We ran BEEF-vdW on trigonal Pd3Pt2Si4 (P3m1, trigonal) (under 2.5 GPa) and found that its density of states within about 0.2 eV of the Fermi level is 0.372 states/eV per atom. We ran r²SCAN+rVV10 on filled skutterudite Ru4LaSb12 and found that its volume is 23.8 Å³ per atom. We ran DFT (PBEsol) on monoclinic Hg2ZnS2Se (C2, monoclinic) and found that its elastic Debye temperature is 178.4 K. When Rb2SrSn2Te4 (C2/m) is calculated with HSE06 hybrid DFT, the formation energy is -0.97 eV per atom. We ran rVV10 on triclinic C17H15PO4 (P1, triclinic) (remark: doubtful: the cell isn't fully relaxed) and found that its formation energy is -0.30 eV per atom. When Ti2RuNi2Si5 (I4mm) (I4mm order with 69% unlike pairs) is calculated with HSE06 hybrid DFT, the density of states within about 0.4 eV of the Fermi level is 0.332 states/eV per atom. We ran DFT (PBEsol) on Ir3NiSi2 (P-4m2) and found that its volume is 14.1 Å³ per atom. When tetragonal Ca2RbCsSb2 (P4mm, tetragonal) is calculated with r²SCAN+D3(BJ) (remark: doubtful: it includes the strain energy of another functional's geometry), the formation energy is -1.01 eV per atom. When cubic NiAgRb2F6 (Fm-3m, cubic) is calculated with r2SCAN meta-GGA, the magnetic moment is 0.10 μB per atom. We ran mBJ on Na2BaBe2F8 (R-3m) (remark: doubtful) and found that its electron effective mass is 2.34 electron masses. We ran vdW-DF-cx on tetragonal La3Ag4SbO4S4 (I4mm, tetragonal) and found that its theoretical smallest direct gap is 1.816 eV. When Nb10Pb7 (P-31m) is calculated with DFT (PBEsol), the density of states within about 0.4 eV of the Fermi level is 0.655 states/eV per atom, the shear modulus (Hill average) is 46.51 GPa, the Young's modulus (Hill average) is 123.1 GPa, the elastic constant C11 is 192.1 GPa, the elastic constant C12 is 107.5 GPa and the elastic constant C13 is 85.36 GPa. When MnMo7 (P4/mmm) is calculated with DFT-LDA, the magnetic moment is 0.04 μB per atom. We ran rev-vdW-DF2 on orthorhombic AuS2Cl (C2221, orthorhombic) and found that its volume is 24.5 Å³ per atom. We ran HSE06 hybrid DFT on stannite copper cadmium tin sulfide (I-42m, tetragonal) and found that its volume is 21.6 Å³ per atom. We ran DFT (PBEsol) on tetragonal Bi3Ba6Se2 (I4/mmm, tetragonal) and found that its lowest optical phonon at the zone centre (negative if imaginary) is -30.95 cm⁻¹. We ran PET-OMat-S (machine-learned potential) on rhombohedral Rh3TiCa2 (R-3m, rhombohedral) (remark: without LO-TO splitting) and found that its highest zone-center phonon is 236 cm⁻¹. When orthorhombic AlGa4P3As2 (Imm2, orthorhombic) is calculated with PET-OMAD-S (machine-learned potential), the shear modulus (Hill average) is 41.51 GPa, the Young's modulus (Hill average) is 104.7 GPa, the Poisson's ratio (Hill average) is 0.261, the Vickers hardness (empirical estimate) is 6.268 GPa, the longitudinal speed of sound in a polycrystal is 5.460 km/s and the transverse speed of sound in a polycrystal is 3.106 km/s. When tetragonal BiLi3Se4 (I-42m, tetragonal) is calculated with r²SCAN+D3(BJ), the volume is 25.4 Å³ per atom. When tetragonal Cu4Ti3 (I4/mmm, tetragonal) is calculated with AM05, the volume is 13.5 Å³ per atom. Measurements on it find a volume of 13.86 Å³/atom (diffraction). When orthorhombic Ge2Si2C (Imm2, orthorhombic) is calculated with r2SCAN meta-GGA, the lattice constant a is 3.602 Å, the lattice constant b is 3.635 Å, the lattice constant c is 25.93 Å, the density is 4.177 g/cm³, the mean distance to the nearest neighbour is 2.170 Å and the shortest distance from Ge to its first shell of neighbours is 2.097 Å. When orthorhombic IrRuO4 (Pmn21, orthorhombic) is calculated with MS1, the formation energy is -0.92 eV per atom. We ran TASK on orthorhombic ZrAg3NaSe2S2 (Cmm2, orthorhombic) and found that its median energy of the optical transitions is 6.325 eV. When tetragonal Al8Cu4Np (I4/mmm, tetragonal) ((001) in-plane biaxial strain of +3%) is calculated with r2SCAN meta-GGA (remark: doubtful: the result may have an error that comes from the set-up or the analysis), the largest spin moment on one atom is 3.826 μB.